Simulation summary

cubic CsKMnF6 [F-43m] was studied in DFT-r2SCAN, where its maximum local spin moment equals 2.777 μB.
Within DFT-PBE, tetragonal V10CoBiSb4 [I422] is found to have a maximum local spin moment of 0.290 μB.
Within LDA+U, tetragonal K2MgCrF6 [I4/mmm] is found to have a maximum local spin moment of 3.107 μB.
Within DFT-r2SCAN, CdCl2-type nickel chloride (biaxially strained by +2% in the (0001) plane, cell otherwise fixed) is found to have a maximum local spin moment of 1.609 μB. In experiments on unstrained NiCl2 (CdCl2 type, R-3m), the ordered moment is 2.11 μB (for Ni).
Within PBE+U, rhombohedral BaEu2Au2 [R-3] is found to have a maximum local spin moment of 6.780 μB.
Within DFT-PBE, orthorhombic KSr2Ni8Sn3 [Pnnm] is found to have a maximum local spin moment of 0.000 μB.
Within PBE+U, monoclinic Mn3Fe4CdO12 [C2/m] is found to have a maximum local spin moment of 4.220 μB.
Within PBE+U, orthorhombic CsFeInF6 [Imma] is found to have a maximum local spin moment of 3.780 μB.
Within DFT-r2SCAN, orthorhombic NiCrO4 (nickel chromate) [Cmcm] (under uniaxial strain of +1% in the [100] direction, other dimensions fixed) is found to have a maximum local spin moment of 1.590 μB, a strain energy E_s of 0.702 meV atom⁻¹ and a stress along the uniaxial loading direction (positive for tension) of 2.400 GPa.
lacunar spinel V4GaS8 [F-43m] (uniaxial strain ∥ [001]: +2.4%) was studied in DFT-r2SCAN, where its maximum local spin moment equals 1.272 μB. When unstrained V4GaS8 (rhombohedral lacunar spinel, R3m) is measured, the ordered moment is 0.22 μB (for V, 1.5 K, powder neutron diffraction).
orthorhombic GdIrSn [Pnma] was studied in PBE+U, where its maximum local spin moment equals 6.910 μB.
monoclinic Na4FeO3 [Cc] (AFM, alternating (001) planes) was studied in DFT-PBEsol, where its maximum local spin moment equals 3.304 μB and its energy relative to the ferromagnetically initialized state equals -8.82 meV per Fe atom.